First-principles data

* Ge3 Os1 Y1 in I4mm: PBEsol average volume per atom 18.9 Å³/atom
* alpha-platinic oxide in P6_3mc, -1% (0001) biaxial strain: GW (G0W0@r²SCAN) calculated energy gap 2.93 eV; vs expt.: PtO2 (P-3m1): band gap = 1.3 eV (film, optical)
* InGaAlP3 in Pmm2: PET-OMat-S (machine-learned potential) lowest optical phonon frequency at Γ (imaginary shown as negative) 56.42 1/cm, lattice thermal conductivity (κ_xx + κ_yy + κ_zz)/3 at room temperature 26.08 W/(m·K), isotopically pure lattice thermal conductivity κ_pure at room temperature, averaged over x, y and z 26.31 W/(m·K)
* InNiSn in F-43m: HSEsol density of states within about 0.2 eV of the Fermi energy 0.265 states/eV per atom, average Fermi velocity 12.68 10⁵ m/s, G_Hill 48.75 GPa, Young's modulus (Voigt–Reuss–Hill average) 126.7 GPa, elastic modulus C11 177.4 GPa, elastic modulus C12 69.28 GPa
* Cd2 Ru1 in P4/mmm: rSCAN calculated energy gap 0.00 eV
* Cd1 P2 Rb4 in R-3m: PBEsol+D3(BJ) calculated energy gap 0.77 eV
* VPtGa in P-62m: BEEF-vdW (remark: doubtful) average volume per atom 14.8 Å³/atom
* Hf1 S1 Se1 in C2/m: r²SCAN+rVV10 mean distance d_avg of the 6 nearest atoms from the Hf site 2.606 Å
* fluorite cadmium difluoride in Fm-3m, uniaxial strain ∥ [111]: -2.25%: G0W0+BSE lowest direct exciton binding energy 0.703 eV, n(589 nm) with excitonic effects 1.627; vs expt.: unstrained CdF2 (C1 (fluorite), Fm-3m): refractive index = 1.56 (at 589 nm)
* Bi2 Ca2 O2 Sr3 in P-4m2: MACE-MPA-0 (machine-learned potential) average volume per atom 27.7 Å³/atom
* Cl4 Mo1 O4 W1 in Pm: r²SCAN+rVV10 ΔH_f -1.72 eV atom⁻¹
* Mg1 S2 Se1 Zn2 in I-4m2: WC hole effective mass (harmonic mean over directions) 0.418 m0